With DFT (PBEsol), we obtain for Co2AgCu (R3m) a density of states within about 0.2 eV of the Fermi level of 0.588 states/eV per atom, a mean Fermi velocity of 4.700 10⁵ m/s, a spin polarisation near the Fermi level of -47.85 % and a largest spin moment on one atom of 1.668 μB. With PET-MAD-S 1.6 (machine-learned potential), we obtain for AlBN2 (P3m1) (under biaxial strain of +4.5% in the (0001) plane, other dimensions fixed) an energy relative to the unstrained cell of 57.83 meV/atom and a mean in-plane stress, positive in tension of 22.31 GPa. As measured, MoS1.5Se0.5 (alloy, P63/mmc) has an optical gap of 1.79 eV (1 layer, photoluminescence). Calculations on ordered MoS1.5Se0.5 (P3m1) ([11-20], [0001] shear strain component = +3.6%) with GW (G0W0 from PBE) yield a calculated band gap of 1.11 eV. With SevenNet-l3i5 (machine-learned potential), we obtain for Sn2Si3C2Ge3 (R3m) (+2.4% biaxial strain in the (0001) plane, other dimensions held) (remark: doubtful: it relaxed to a cell whose proportions differ from the given one's by over 8%) an energy relative to the unstrained cell of 7.406 meV/atom and a mean in-plane stress, positive in tension of 2.440 GPa. With DFT (PBEsol), we obtain for the bismuth iron sulfide BiFeS3 (R3m) (at p = 2 GPa) (remark: doubtful) a net magnetic moment of 0.51 μB per atom. Calculations on C2FeN2O2 (C2/m) with r2SCAN+rVV10 yield a largest spin moment on one atom of 3.605 μB. Calculations on intermetallic MnFe2Pd3Ni6 (Pm) with MACE-MPA-0 (machine-learned potential) yield a lowest optical phonon at the zone centre (negative if imaginary) of 87.50 cm⁻¹. With PET-OMat-S (machine-learned potential), we obtain for Sr3ReH7 (P63/mmc) (remark: without LO-TO splitting) a highest zone-center phonon frequency of 1656 cm⁻¹. Calculations on hcp Au (biaxial ε∥ = +1%, (11-20) plane) with r2SCAN+D4 yield a density of states within about 0.2 eV of the Fermi level of 0.283 states/eV per atom. Experimentally, unstrained AgI (zincblende, F-43m) has a band gap of 2.8 eV. With GW (G0W0 from PBE), we obtain for the silver iodide AgI (F-43m) (biaxial ε∥ = -3%, (001) plane) a calculated smallest direct gap of 2.271 eV. With DFT (PBEsol), we obtain for the beryllium carbide Be2C (Fm-3m) (biaxial ε∥ = +1.6%, (110) plane) a static dielectric constant of 15.3. Calculations on rock-salt InN (Fm-3m) ([110], [001] shear strain component = +2.25%) with WC (remark: doubtful: it includes the strain energy of another functional's geometry) yield an energy relative to the unstrained cell of 2.428 meV/atom. With DFT (r2SCAN), we obtain for the strontium lead tin oxide SrPbSn2O6 (P4/mmm) a formation energy of -2.00 eV per atom. With PBE0@PBE, we obtain for C3Ge (Pmm2) a calculated smallest direct gap of 1.964 eV. When unstrained SiO2 (β-quartz, P6222) is measured, a = 5.01, c = 5.47 Å (high-temperature phase) and the density is 2.53 g/cm³ (high-temperature form). Calculations on SiO2 (P6422) (+4.5% biaxial strain in the (0001) plane) with DFT (PBE) yield a lattice constant a of 5.337 Å, a lattice constant c of 5.276 Å, a density of 2.300 g/cm³, a mean distance to the nearest neighbour of 1.637 Å, a shortest distance from O to its first shell of neighbours of 1.637 Å and a longest distance from O to its first shell of neighbours of 1.637 Å. Calculations on ordered Ti3Al0.5In0.5C (Pmma) with DFT (PBEsol) yield a lattice constant a of 5.893 Å, a lattice constant b of 4.170 Å, a lattice constant c of 11.80 Å, a density of 5.188 g/cm³, a mean distance to the nearest neighbour of 2.249 Å and a shortest distance from Al to its first shell of neighbours of 2.888 Å. Calculations on CGeSi2 (Cm) (uniaxial ε_[010] = +2%, ε⊥ = 0) with DFT (PBE) yield a density of states within about 0.2 eV of the Fermi level of 0.151 states/eV per atom. With DFT (PBEsol), we obtain for the manganese cobalt copper antimonide Mn2CoCuSb2 (P-4m2) (biaxial ε∥ = +1.5%, (100) plane) a lattice constant c of 6.014 Å, a density of 7.727 g/cm³, a mean distance to the nearest neighbour of 2.520 Å, a shortest distance from Co to its first shell of neighbours of 2.492 Å, a longest distance from Co to its first shell of neighbours of 2.530 Å and a strain normal to the (100) plane of -1.326 %. With DFT-LDA, we obtain for B2 RhY (uniaxial ε_[001] = -2.25%, ε⊥ = 0) (remark: without LO-TO splitting) a highest zone-center phonon frequency of 160 cm⁻¹. Calculations on the manganese selenide MnSe (P63/mmc) (ε_[0001] = +1%, uniaxial) with DFT (PBEsol) yield a mean transverse strain of -0.296 %. Calculations on GaGe2SbTe5 (P3m1) (uniaxial ε_[0001] = +2.4%, ε⊥ = 0) with DFT (r2SCAN) yield a calculated band gap of 0.00 eV. With MS2, we obtain for ordered Zr0.25Hf0.75O2 (I-42d) a hole mass (harmonic mean over directions) of 1.905 m_e. With DFT (r2SCAN), we obtain for the lead titanium hafnium oxide PbTi2HfO6 (R32) (remark: doubtful: it includes the strain energy of another functional's geometry) a formation energy of -2.78 eV per atom. Experiment gives unstrained S2W (R3m) a volume of 17.74 Å³/atom (diffraction). Calculations on 3R-S2W (R3m) (biaxial ε∥ = -0.75%, (0001) plane) with GFN1-xTB (tight binding) yield a volume of 16.7 Å³ per atom. Experimentally, unstrained Nb2CrSe4 (C2/m) has a volume of 19.17 Å³/atom (diffraction). With SevenNet-0 (machine-learned potential), we obtain for the niobium chromium selenide Nb2CrSe4 (C2/m) (ε_[100] = +1%, uniaxial) a volume of 19.7 Å³ per atom. With RPBE, we obtain for intermetallic PtCdPb (F-43m) a density of states within about 0.4 eV of the Fermi level of 0.419 states/eV per atom. Experiment gives Ba0.5Sr0.5TiO3 (alloy, Pm-3m) an optical gap of 3.2 eV (film, spin-coated at 8000 rpm on Si, annealed at 850 C, Tauc plot from reflectance). With hybrid DFT (HSE06), we obtain for BaSrTi2O6 (Amm2) a calculated band gap of 3.26 eV. With SevenNet-l3i5+D3(BJ) (machine-learned potential), we obtain for Ga6TeSe2S3 (Cm) a formation energy of -0.58 eV per atom. Calculations on Y2Hf2O5Se2 (I4/mmm) (at 4 GPa) with DFT (PBEsol) yield a volume of 16.3 Å³ per atom. With DFT (PBE), we obtain for the lithium niobium bismuth oxide Li2NbBiO6 (R-3) a volume of 11.6 Å³ per atom. With PBE+D3(BJ), we obtain for the tungsten hafnium sulfide WHf3S8 (Imm2) a density of 6.704 g/cm³, a mean distance to the nearest neighbour of 2.474 Å, a lattice constant a of 3.394 Å, a lattice constant b of 23.92 Å, a lattice constant c of 5.955 Å and a mean distance from the Hf site to its 6 nearest neighbours of 2.539 Å. With GFN1-xTB (tight binding), we obtain for the molybdenum rhenium sulfide Mo3ReS8 (P-6m2) (at p = 1 GPa) (remark: doubtful: it relaxed to a cell whose proportions differ from the given one's by over 8%) a volume of 17.4 Å³ per atom.